Computed values

Q: What does Tersoff (force field) give for 10H-CSi (space group P3m1)?
A: The V/N is 10.4 Å³ per atom.
As measured, it has a volume of 10.34 Å³/atom (diffraction).

Q: What does LDA give for AlLaMgY (space group F-43m)?
A: The V/N is 25.2 Å³ per atom.